monoclinic KRuO3 (potassium ruthenium oxide) (#14)
functional: optB86b-vdW
remark: doubtful
computed band-gap energy: 0.00 eV

triclinic ordered GaSb0.5As0.5 (#1), Cm order with 58% unlike pairs
functional: HSE06
computed band-gap energy: 0.48 eV
observed: GaSb0.5As0.5 (alloy, F-43m): band gap = 0.81 eV

Ta2WGe2 (P4/mbm), -3% biaxial strain in the (001) plane
functional: HSE06
computed band-gap energy: 0.00 eV

monoclinic Br2ISn (#12)
functional: rev-vdW-DF2
computed band-gap energy: 1.62 eV

layered perovskite O4Sr2Ti, +4.5% shear strain between [110] and [001]
functional: PBEsol
computed band-gap energy: 1.99 eV
observed: O4Sr2Ti (I4/mmm): optical gap = 3.46 eV (from a Tauc plot for an indirect gap, at an unstated temperature, by diffuse reflectance, on a powder)

hexagonal Fe2Ni7 intermetallic (#189)
functional: PBEsol+DMFT
computed band-gap energy: 0.00 eV

Y2S2Se (R-3m)
functional: HSE06+D3(BJ)
computed band-gap energy: 3.16 eV

monoclinic CdCs4H2Sb2Zn (#6), +0.5% uniaxial strain along [001]
functional: PBEsol0
computed band-gap energy: 2.51 eV

MnAgCuAl (F-43m), -2% biaxial strain in the (001) plane
functional: PBEsol+DMFT
computed band-gap energy: 0.00 eV

AsSF (P21)
functional: HSE06+D3(BJ)
computed band-gap energy: 3.26 eV

Cs2NbO3F (I4mm), on the lattice of Rb2NbO3F
functional: DSH
computed band-gap energy: 4.30 eV

La8Pd2Se2S3O (C2/m), at 1.5 GPa
functional: optB88-vdW
computed band-gap energy: 0.00 eV